{"compound": "orthorhombic Pt₃Ni₄", "space_group": "#71", "system": "(010) surface plane, 3.6 Å thin film", "method": "WC", "net magnetization [μB/atom]": 0.60}
{"compound": "La2Ni4GeSi3", "space_group": "P-4m2", "system": "neutral Ge-on-Si antisite (4-fold site), 30-atom cell", "method": "DFT-HSE06", "D(E) averaged from about 0.4 eV below to about 0.4 eV above EF [states/eV per atom]": 0.458}
{"compound": "monoclinic CdZn₂SeTe₂", "space_group": "#8", "system": "P_Te center (next to 2 Cd and 2 Zn), 1 out of 12", "method": "DFT-r2SCAN", "ΔE_sub [eV]": 1.34}
{"compound": "monoclinic UI₂O₈", "space_group": "#14", "system": "S_O center (site 2 of 4), 1 out of 32", "method": "DFT-HSE06", "remark": "doubtful: it includes the strain energy of another functional's geometry", "ΔE_sub [eV]": 3.70}
{"compound": "YSc7N8", "space_group": "Fm-3m", "system": "neutral N vacancy (next to 5 Sc and 1 Y), 32-atom cell", "method": "r2SCAN+SOC", "calculated largest eigenvalue gap in the neighborhood of the Fermi level [eV]": 0.248, "calculated ε(lowest unoccupied) − ε(highest occupied) [eV]": 0.000}
{"compound": "tetragonal NbPd₂", "space_group": "#139", "system": "(110) surface plane, 4.7 Å thin film", "method": "DFT-HSE06", "vacuum work function [eV]": 4.57}
{"compound": "monoclinic AuInTe₂", "space_group": "#4", "system": "Se_Te center (4-fold site), 1 out of 16", "method": "PET-OMat-S (machine-learned potential)", "remark": "doubtful: it relaxed to a cell whose proportions differ from the given one's by over 8%", "ΔE_sub [eV]": -0.15}
{"compound": "InSiTe3", "space_group": "P-31m", "system": "Mg substituting for In, 16.7% Mg", "method": "PBEsol+D3(BJ)", "calculated largest eigenvalue gap in the neighborhood of the Fermi level [eV]": 0.450, "calculated ε(lowest unoccupied) − ε(highest occupied) [eV]": 0.000}
{"compound": "orthorhombic SnHg₃Se₄", "space_group": "#31", "system": "(010) surface plane, 15.0 Å thin film", "method": "HISS+SOC", "electron affinity [eV]": 3.64}
{"compound": "hexagonal Zr₄C₃Si", "space_group": "#194", "system": "Cᵢ⁰ center, cell size N_atoms = 64", "method": "r2SCAN+D3(BJ)-ATM", "D(E) averaged from about 0.4 eV below to about 0.4 eV above EF [states/eV per atom]": 0.221}
{"compound": "orthorhombic Cs₅HBr₄", "space_group": "#69", "system": "S_Br center (site 2 of 2), 1 out of 12", "method": "DFT-HSE06", "remark": "doubtful", "net μ_spin per cell [μ_B]": 1}
{"compound": "TiFeSi", "space_group": "Pnma", "method": "MACE-MPA-0 (machine-learned potential)", "remark": "without LO-TO splitting", "ω_max(Γ) [cm^-1]": 428}
{"compound": "monoclinic Pt₇Cu₅", "space_group": "#5", "system": "Ga_Pt center (site 3 of 5), 1 out of 21", "method": "DFT-r2SCAN", "unit-cell parameter a [Å]": 8.917, "b-axis lattice constant [Å]": 8.142, "lattice parameter c [Å]": 4.650, "average nearest-neighbor distance at the 12-coordinate dopant site [Å]": 2.711, "change in cell volume per atom [%]": -0.227}
{"compound": "C54-titanium disilicide", "method": "DFT-PBEsol", "D(E) averaged from about 0.4 eV below to about 0.4 eV above EF [states/eV per atom]": 0.361}
{"compound": "orthorhombic Pt₆CuAgZn", "space_group": "#42", "method": "MACE-MPA-0 (machine-learned potential)", "formation energy per atom [eV atom⁻¹]": -0.15}
{"compound": "rhombohedral Pd₂Sn₄Sb", "space_group": "#166", "system": "Ag_Pd center, 1 out of 8", "method": "DFT-HSE06", "ΔE_sub [eV]": 1.54}
{"compound": "trigonal Ti₄Ga₂CN", "space_group": "#164", "system": "vanadium substituting for titanium (next to 3 C), 1 out of 16", "method": "DFT (LDA)", "remark": "doubtful: it includes the strain energy of another functional's geometry", "ΔE_sub [eV]": 0.46}
{"compound": "hexagonal Y₆NiSi₂", "space_group": "#189", "method": "MACE-MPA-0 (machine-learned potential)", "formation energy per atom [eV atom⁻¹]": -0.45}
{"compound": "ZnMoO4", "space_group": "C2/m", "system": "neutral Zn vacancy (site 2 of 2), 24-atom cell", "method": "DD-RSH-CAM", "calculated largest eigenvalue gap in the neighborhood of the Fermi level [eV]": 5.648, "calculated ε(lowest unoccupied) − ε(highest occupied) [eV]": 5.648, "measured": "ZnMoO4 (P2/c): optical gap 3.17 eV (at an unstated temperature, by optical absorption, on a powder of microcrystals)"}
{"compound": "tetragonal PdAuIn₂", "space_group": "#123", "system": "(110) surface plane, 9.4 Å thin film", "method": "BEEF-vdW", "remark": "doubtful: the k-mesh, or the interpolation on it, may be too coarse", "vacuum work function [eV]": 4.54}
{"compound": "rhombohedral lanthanum yttrium oxide", "space_group": "#148", "method": "DFT-HSE06", "volume per atom [Å^3/atom]": 15.9}
{"compound": "orthorhombic Sr₂InAs₂", "space_group": "#36", "system": "(100) surface plane, 8.6 Å thin film", "method": "DFT-HSE06", "calculated min. direct gap [eV]": 0.775}
{"compound": "rhombohedral Sc₄IrCu₂In", "space_group": "#166", "system": "(112̄0) surface plane, 7.0 Å thin film", "method": "DFT-PBEsol", "vacuum work function [eV]": 3.78}
{"compound": "spinel NiRh₂S₄", "method": "DFT (LDA)", "formation energy per atom [eV atom⁻¹]": -0.66}